MgIn8Sn2 in C2/m
functional: DFT-r2SCAN
hyperbolic bandwidth: 0.00 eV
average imaginary part of the interband relative permittivity (800–2500 nm): 76

C10H10CdCl2N2S2 in #15
functional: r2SCAN+rVV10
⟨V_Bader⟩(N): 12.9 Å^3
⟨V_Bader⟩(H): 5.4 Å^3
⟨V_Bader⟩(Cd): 19.5 Å^3
⟨V_Bader⟩(C): 10.1 Å^3
⟨V_Bader⟩(S): 30.4 Å^3
⟨V_Bader⟩(Cl): 35.8 Å^3

RbK2AlF6 in #14
functional: r2SCAN+SOC
spin splitting of the valence band: 0.00 meV
valence-band spin-splitting coefficient α: 0.00 eV Å
energy separation of the spin-split conduction bands: 0.00 meV
spin-splitting coefficient α for conduction electrons: 0.00 eV Å

stannous selenide in #63
functional: r2SCAN+rVV10
E_f: -0.3 eV per atom
lab value: SnSe (Pnma): formation enthalpy = -89.96 kJ/mol

BaEr4Si5O17 in P21/m
functional: DFT-r2SCAN
average partial charge on barium by Bader partitioning: 1.67 e
average partial charge on erbium by Bader partitioning: 2.27 e
average partial charge on silicon by Bader partitioning: 3.32 e
average partial charge on oxygen by Bader partitioning: -1.61 e

Co(SO4)2 in #12
functional: r2SCAN+U+rVV10
convex hull distance ΔE_hull: 150 meV per atom
volumetric mass density: 3.12 g cm⁻³

ZrNbSb in I4/mmm
functional: DFT-r2SCAN
volume per atom: 21 A^3/atom

K3SmAc2Te6 in #12
functional: r2SCAN+rVV10
minimum Sm–Te interatomic distance: 3.17 Å
minimum Ac–Te interatomic distance: 3.30 Å
minimum K–Te interatomic distance: 3.49 Å